Calculated properties

Task: estimate the r2SCAN+rVV10 result for Cr2CaCl6 (No. 2).
Answer: density 2.72 g/cm³ and cohesive energy 3.83 eV/atom

Q: What does r2SCAN+U give for VFe3O6 (No. 12)?
A: The formation energy is -1.87 eV/atom.

Q: What does r²SCAN give for Bi2O2Te (No. 139)?
A: The formation energy is -0.95 eV/atom.

Task: estimate the PBE result for La2O2Te (No. 139).
Answer: density 6.42 g/cm³, energy above competing phases -184 meV/atom and cohesive energy 6.43 eV/atom

Q: What does G0W0@r2SCAN give for Pb3Mg3TeO14P2 (No. 150)?
A: The calculated excess of the least direct gap over the band gap by G0W0, before the exciton is 0.20 eV.

Task: estimate the r2SCAN+U+rVV10 result for Ca2NiO2Cl2 (I4/mmm).
Answer: volume 15.8 Å³/atom

Task: estimate the r2SCAN+rVV10 result for ThCa3S4 (No. 194).
Answer: net magnetic moment 0.00 μB/atom

Q: What does r²SCAN give for SnTlRbSe4 (No. 23)?
A: The formation energy is -0.66 eV/atom.

Task: estimate the r2SCAN+U result for MnCoBe2O4 (No. 7).
Answer: density 4.37 g/cm³ and energy above competing phases 49 meV/atom

Q: What does r²SCAN give for Zn4Au3La4Si3 (No. 38)?
A: The shear modulus is 36 GPa and the Young's modulus is 96 GPa.

Task: estimate the r²SCAN result for CoSe (R3m).
Answer: largest atomic moment 1.39 μB, magnetisation 0.08 T, size of the spin polarisation at Fermi level 8 % and lead of parallel spins over the best other order -19.9 meV per magnetic atom

Task: estimate the r2SCAN+U result for FeVB2O6 (No. 148).
Answer: volume 9.0 Å³/atom

Q: What does r²SCAN give for BeB7 (No. 46)?
A: The calculated least direct gap is 2.10 eV.

Q: What does r²SCAN give for GaFe3H (No. 221)?
A: The formation energy is -0.09 eV/atom.

Q: What does HSE06 give for BeBO2Br (P21)?
A: The calculated band gap is 4.42 eV.

Task: estimate the HSEsol result for Au3CsS2 (No. 164).
Answer: volume 29.5 Å³/atom
Measurements on it find a volume of 28.11 Å³/atom (diffraction).

Q: What does r2SCAN+D4 give for SiBr2 (No. 148)?
A: The volume is 34.4 Å³/atom.
As measured, SiBr2 (C2/c) has a volume of 34.42 Å³/atom (250 K, diffraction).

Q: What does PBE give for CrPS3 (No. 173)?
A: The largest atomic moment is 2.53 μB, the magnetisation is 0.00 T and the lead of parallel spins over the best other order is -32 meV per magnetic atom.

Task: estimate the r2SCAN+rVV10 result for RhOCl2 (No. 132).
Answer: volume 19.0 Å³/atom

Q: What does r²SCAN give for VGeSb (No. 129)?
A: The net magnetic moment is 0.00 μB/atom.

Task: estimate the r2SCAN+U result for Fe9Li10O19 (No. 2).
Answer: energy above competing phases 48 meV/atom

Q: What does r²SCAN give for ScSrLiF6 (No. 150)?
A: The volume is 14.0 Å³/atom.

Q: What does r2SCAN+U+rVV10 give for Fe3Br5F (No. 157)?
A: The largest atomic moment is 3.47 μB, the magnetisation is 0.00 T and the lead of parallel spins over the best other order is -1 meV per magnetic atom.

Task: estimate the r²SCAN result for AlZnBa (No. 187).
Answer: calculated band gap 0.00 eV

Q: What does r2SCAN+U give for MnMoO4F2 (P1)?
A: The volume is 11.8 Å³/atom.

Task: estimate the r2SCAN+rVV10 result for TaScBa2S6 (No. 164).
Answer: formation energy -1.97 eV/atom

Task: estimate the r²SCAN result for Na6MgSeS3 (P63mc).
Answer: net magnetic moment 0.00 μB/atom

Q: What does r²SCAN give for EuSi(PO4)2 (C2/m) (remark: the magnetic order is undecided)?
A: The largest atomic moment is 6.83 μB, the magnetisation is 0.58 T and the lead of parallel spins over the best other order is 0.0 meV per magnetic atom.

Task: estimate the BEEF-vdW result for LaYGeI2 (R3m).
Answer: volume 37.3 Å³/atom

Q: What does rev-vdW-DF2 give for HfTl2Br6 (No. 128)?
A: The net magnetic moment is 0.00 μB/atom.

Q: What does r²SCAN give for ordered Sr2.5Ca0.5AlO4F (No. 42)?
A: The volume is 13.8 Å³/atom.

Task: estimate the PBEsol result for AgN2Cl2 (No. 62).
Answer: largest atomic moment 0.31 μB, magnetisation 0.00 T and lead of parallel spins over the best other order -9 meV per magnetic atom